DFT results

At the r2SCAN+rVV10 level, IrOsSbTeSeS in P21 shows a volume of 19.1 Å^3/atom.
At the r2SCAN+U level, the sodium copper oxide NaCu6O8 in Fm-3m shows a volume of 12.4 Å^3/atom.
According to r2SCAN+rVV10, the cesium indium arsenide CsInAs in Immm has a volume of 38.0 Å^3/atom.
According to r²SCAN, the bismuth zirconium telluride BiZr8Te15 in Pm has a volume of 32.2 Å^3/atom.
According to r2SCAN+U, ordered Zr0.5Ti0.5O2 in C2/c has a volume of 10.6 Å^3/atom.
At the HSE level, W9TeO30 in P21/m shows a volume of 13.7 Å^3/atom.
According to r²SCAN, BaAc4NiS4 in Pmmn has a volume of 28.8 Å^3/atom.
At the r²SCAN level, NbPt3 in I4/mmm shows a volume of 15.6 Å^3/atom. Experimentally, NbPt3 (P21/m) has a volume of 15.35 Å³/atom (diffraction).
At the r²SCAN level, boron phosphide in P63mc shows a volume of 11.7 Å^3/atom. When BP (F-43m) is measured, the volume is 11.68 Å³/atom (diffraction).
According to r²SCAN, CsTi24O6N21 in P-31m has a volume of 10.8 Å^3/atom.
According to r2SCAN+rVV10, NaMgAl13Te20 in P1 has a volume of 32.0 Å^3/atom.
According to r²SCAN, the lanthanum cerium nitride La2Ce3N6 in C2/m has a volume of 18.5 Å^3/atom.
According to r²SCAN, CuAl2Se4 in I-42m has a volume of 23.4 Å^3/atom.
At the r2SCAN+rVV10 level, Mo4SbTe7 in C2/m shows a volume of 25.1 Å^3/atom.
According to r2SCAN+U, the rubidium neodymium fluoride RbNdF4 in R-3m has a volume of 18.4 Å^3/atom.
According to r²SCAN, Tm2Te2Se in R-3m has a volume of 31.9 Å^3/atom.
According to GGA-PBEsol, ThSiS4 in I41/a has a volume of 21.2 Å^3/atom.
At the r²SCAN level, NaLa10Ni2Ru8Si8O in Amm2 shows a volume of 22.2 Å^3/atom.
According to r²SCAN, intermetallic Zr6Pd2Hg in I4/mmm has a volume of 20.8 Å^3/atom.
At the HSE level, cesium hydroxide in Pnna shows a volume of 21.7 Å^3/atom.
At the r²SCAN level, Cu5Hg2BeGe2Te10 in I-42m shows a volume of 27.7 Å^3/atom.
According to HSE, Cd3B4O9 in Cmm2 has a volume of 9.2 Å^3/atom.
At the r²SCAN level, the scandium zirconium nitride Sc5ZrN6 in C2/m shows a volume of 11.5 Å^3/atom.
At the r²SCAN level, intermetallic Hf5Ru8In5 in Cmmm shows a volume of 17.3 Å^3/atom.